Calculated properties

| Formula | Space group | Case | Functional | Result | lab value |
|---|---|---|---|---|---|
| InGaPSb | P3m1 | at 1.5 GPa | HSE06+D3(BJ) | calculated smallest direct gap 0.771 eV | - |
| ordered In0.5Sc0.5N | P3m1 | +2% uniaxial deformation along [1-100], cell otherwise fixed | rev-vdW-DF2 | electron effective mass 0.19 m_e | - |
| In2Ga2AlN5 | C2221 | +1% uniaxial strain along [010], other dimensions held | PBE | electron effective mass 0.10 m_e | - |
| TiBiO3 | Pm-3m | - | PBEsol | density of states within about 0.2 eV of the Fermi level 0.480 states/eV per atom; shear modulus (Hill average) 46.67 GPa; Young's modulus (Hill average) 129.7 GPa; elastic constant C11 311.3 GPa; elastic constant C12 136.2 GPa; elastic constant C44 29.78 GPa | - |
| Sc4YN5 | R-3m | - | MACE-MPA-0 (machine-learned potential) | shear modulus (Hill average) 150.1 GPa; Young's modulus (Hill average) 352.9 GPa; elastic constant C11 380.1 GPa; elastic constant C12 82.67 GPa; elastic constant C13 75.34 GPa; elastic constant C33 404.9 GPa | - |
| KLaTi2O6 | Amm2 | under uniaxial strain of +2% in the [100] direction | PET-OMAD-S (machine-learned potential) | volume 12.1 Å³/atom | - |
| Ba4Fe2O7 | P21/c | - | r2SCAN | magnetic moment 0.00 μB/atom | - |
| SnReS3Se | P3m1 | under uniaxial strain of -1.2% in the [0001] direction | LDA | calculated band gap 0.00 eV | - |
| cubic PZO | Pm-3m | - | PBEsol | formation energy -2.48 eV/atom | - |
| InAuPdBi | F-43m | - | RPBE | density of states within about 0.2 eV of the Fermi level 0.842 states/eV per atom; mean Fermi velocity 5.112 10⁵ m/s | - |
| LaBiFe2O6 | R32 | 7.5 GPa | PBEsol | lattice constant a 5.387 Å; lattice constant c 12.84 Å; density 8.582 g/cm³; mean distance to the nearest neighbour 2.006 Å | - |
| CoNi | Imma | - | PBEsol | volume 10.4 Å³/atom | - |
| 1T-tantalum diselenide | - | - | LDA+SOC | calculated band gap 0.00 eV | TaSe2 (P63/mmc): band gap = 0 eV (a metal, no gap) |
| SnPtSe4 | - | 2D sheet, biaxially strained in plane by -1.5% | PBEsol | ionization potential 5.42 eV | - |
| InGaAl2N4 | P3m1 | +1% uniaxial strain along [1-100], other dimensions held | PET-OMAD-S (machine-learned potential) | energy relative to the unstrained cell 1.051 meV/atom; uniaxial stress, positive in tension 2.849 GPa | - |
| Bi3Sb | Pm | - | PET-OMat-S (machine-learned potential) | formation energy 0.00 eV/atom | - |